Ca2MgS3 in Cc, fixed Ca2MgSe3 cell
functional: HSE06 hybrid DFT
calculated band gap: 3.97 eV

Cs2SrCd2S4 in C2/m
functional: SevenNet-l3i5 (machine-learned potential)
formation energy: -1.19 eV/atom

Ti8Mo2NiPt in I4/mmm, +1.5% isotropic strain within the (100) plane
functional: EAM (force field)
remark: without LO-TO splitting
highest zone-center phonon frequency: 290 cm-1

ordered Cd0.25Zn0.75Te in P-4m2, +1.6% isotropic strain within the (001) plane
functional: PBEsol+U
volume: 29.5 Å³/atom

wurtz-stannite Ag2CdSiS4
functional: sX-LDA
calculated band gap: 1.88 eV
experimental value: band gap 2.56 eV (powder, diffuse reflectance)

V3AlC2 in P63/mmc
functional: PET-MAD-S 1.6 (machine-learned potential)
volume: 10.9 Å³/atom

Sc3FeO in Pm-3m
functional: DFT (PBEsol)
density of states within about 0.2 eV of the Fermi level: 1.123 states/eV per atom
spin polarisation near the Fermi level: 19.69 %
largest spin moment on one atom: 2.186 μB

BaAu2Si2 in Fmmm
functional: r2SCAN meta-GGA
lattice constant a: 6.452 Å
lattice constant b: 6.455 Å
lattice constant c: 10.22 Å
density: 9.164 g/cm³
mean distance to the nearest neighbour: 2.728 Å
mean distance from Ba to its 16 nearest neighbours: 3.441 Å

Mn3Ga2Al in Cmmm, shear strain of +4.5% between the [010] and [001] directions
functional: HSE06 hybrid DFT
net magnetic moment: 2.04 μB/atom

TaNbInC in P-3m1
functional: MACE-MPA-0 (machine-learned potential)
volume: 16.1 Å³/atom

Mo2VC2 in R-3m, fixed Ta2VC2 cell
functional: DFT-LDA
density of states within about 0.2 eV of the Fermi level: 0.687 states/eV per atom

SrNbNO2 in P4mm, on the lattice of BaNbNO2
functional: DD-RSH-CAM
calculated smallest direct gap: 4.201 eV
experimental value: unstrained SrNbNO2 (alloy, I4/mcm): band gap 1.9 eV (optical absorption edge)

Cd2SnS2Te in P3m1, fixed Cd2ZnS2Te cell
functional: DFT (PBEsol)
lowest optical phonon at the zone centre (negative if imaginary): -45.25 cm⁻¹

Ba2SrTl3S3Cl3 in Cm
functional: sX-LDA
calculated band gap: 2.93 eV

AgGaTeS in I212121
functional: r2SCAN+D3(BJ)
remark: doubtful: it includes the strain energy of another functional's geometry
energy of mixing from AgGaS2 and AgGaTe2 in the I-42d structure: 33.37 meV/atom

CaTaNbO6 in Cm
functional: DFT (PBEsol)
remark: without LO-TO splitting
highest zone-center phonon frequency: 847 cm-1

Mg3Ga2O6 in R3m
functional: DFT-LDA
hole mass (harmonic mean over directions): 2.589 m_e

ordered Cd0.25Zn0.75O in R-3m, fixed MgZn3O4 cell
functional: WC
calculated smallest direct gap: 0.641 eV
experimental value: Cd0.25Zn0.75O (alloy, P63mc): band gap 2.46 eV (film, near-band-edge luminescence)

PtSn2 in I4/mcm
functional: HSE06 hybrid DFT
density of states within about 0.2 eV of the Fermi level: 0.376 states/eV per atom

ordered CdS0.2Se0.6Te0.2 in R3m
functional: Stillinger-Weber (force field)
shear modulus (Hill average): 28.91 GPa
Young's modulus (Hill average): 73.05 GPa
elastic constant C11: 90.43 GPa
elastic constant C12: 31.88 GPa
elastic constant C13: 29.98 GPa
elastic constant C33: 98.56 GPa

C in Fd-3m, +2.4% uniaxial strain along [111], other dimensions held
functional: DFT (PBEsol)
energy relative to the unstrained cell: 11.20 meV/atom
uniaxial stress, positive in tension: 27.05 GPa

FrCs3Br4 in Cmmm
functional: PET-MAD-S 1.6 (machine-learned potential)
lowest optical phonon at the zone centre (negative if imaginary): 18.09 cm⁻¹

ordered LaYP0.5Sb0.5Bi in P2/m, +2.4% isotropic strain within the (100) plane
functional: r2SCAN meta-GGA
lattice constant a: 7.634 Å
lattice constant b: 4.544 Å
lattice constant c: 7.970 Å
density: 6.585 g/cm³
mean distance to the nearest neighbour: 3.130 Å
shortest distance from La to its first shell of neighbours: 3.074 Å

Ba2LiAgP2 in C2/m
functional: r2SCAN meta-GGA
hole mass (harmonic mean over directions): 0.260 m_e
highest zone-centre vibration of the computed cell: 366.7 cm⁻¹
energy of mixing from BaAgP and BaLiP in the P63/mmc structure: -0.572 meV/atom

Ni2AuGa in Fm-3m
functional: rSCAN
calculated band gap: 0.00 eV

Pt2AuZn3 in P4/mmm
functional: r2SCAN meta-GGA
remark: without LO-TO splitting
highest zone-center phonon frequency: 208 cm-1

Sc2InC in R-3m
functional: SevenNet-0 (machine-learned potential)
lowest optical phonon at the zone centre (negative if imaginary): 66.73 cm⁻¹

ordered Cd2PbS0.5Se2.5 in P3m1
functional: r2SCAN meta-GGA
hole mass (harmonic mean over directions): 1.146 m_e

ordered Sn0.125Si0.875 in P-4m2, -0.5% isotropic strain within the (001) plane
functional: HSE06 hybrid DFT
calculated band gap: 0.88 eV

Ta3WCo2 in Fmm2, +0.75% isotropic strain within the (001) plane
functional: EAM (force field)
volume: 15.4 Å³/atom

CdIr2Ge2 in I4/mmm
functional: r2SCAN meta-GGA
density of states within about 0.2 eV of the Fermi level: 0.269 states/eV per atom
elastic constant C11: 194.8 GPa
elastic constant C12: 161.3 GPa
elastic constant C13: 108.3 GPa
elastic constant C33: 241.2 GPa
elastic constant C44: -0.28 GPa

NaY2AgSe4 in P2/m, -3% [010] uniaxial strain
functional: r2SCAN meta-GGA
lowest optical phonon at the zone centre (negative if imaginary): 18.16 cm⁻¹